## Cr2Te3 (space group R-3)
PET-OMat-S (machine-learned potential) results
volume per atom: 25.3 Å³/atom
experimental value: Cr2Te3 (P-31c): volume 24.27 Å³/atom (diffraction)

## beta-Si3N4 (space group P63/m)
HSE06 hybrid DFT results
calculated energy gap: 5.78 eV
experimental value: Si3N4 (amorphous): band gap 5.0 eV (298 K)